Calculated properties

- CuGaSiO4 in No. 9, (001) plane strained biaxially by +1%: r2SCAN distance from silicon to the furthest atom in its first coordination sphere 1.692 Å, lattice strain Δd/d_0 of the (001) planes -0.642 %
- Fe3Pd2 in I4/mmm: PBE magnetic moment per atom 1.84 μB per atom
- HfTiGe2Si2 in No. 22: PBE N(E) within ~0.2 eV of E_F 0.357 states/eV per atom, VRH shear modulus G 93.57 GPa, E_VRH 224.5 GPa
- Cu2AgSn in Fm-3m, +4.5% shear strain between [110] and [001]: r2SCAN mean nearest-neighbour distance 2.669 Å, shortest Cu–X distance (X in the first shell) 2.667 Å, distance from copper to the furthest atom in its first coordination sphere 2.796 Å
- MnS in R-3m, +3.6% biaxial strain in the (0001) plane: LDA computed band gap E_g 0.35 eV
- C in Ia-3, +1.2% biaxial strain in the (110) plane: r2SCAN volume 5.7 Å^3/atom; vs experiment: unstrained C (Fd-3m): volume 5.67 Å³/atom (293 K, diffraction)
- NbAs in Fm-3m: PET-OMat-S (machine-learned potential) volume 18.5 Å^3/atom; vs experiment: NbAs (I41md): volume 17.39 Å³/atom (diffraction)
- BaCuTiO4 in No. 107, under 8 GPa: PBEsol (remark: doubtful) N(E) within ~0.2 eV of E_F 0.089 states/eV per atom
- MgV2O4 in No. 141: r2SCAN (remark: doubtful: differences from other cells or methods may come from unequal k-meshes, smearings or other settings) maximum site-projected spin moment 1.433 Bohr magnetons; vs experiment: ordered moment 0.7 μB (for V, neutron diffraction)
- In3Ga2P2As3 in No. 160: LDA (remark: doubtful: the gap is so narrow that the bands may be crossed or inverted) computed band gap E_g 0.09 eV
- Hf2V2Pd4Si7 in I4/mmm: PBE maximum site-projected spin moment 0.280 Bohr magnetons
- TaSi2C3 in No. 44: SevenNet-l3i5 (machine-learned potential) VRH shear modulus G 70.44 GPa, E_VRH 186.4 GPa, VRH Poisson's ratio 0.323, longitudinal wave velocity of the polycrystalline aggregate 6.442 km s⁻¹, aggregate shear-wave velocity V_S 3.292 km s⁻¹, elastic Debye temperature θ_D 484.6 K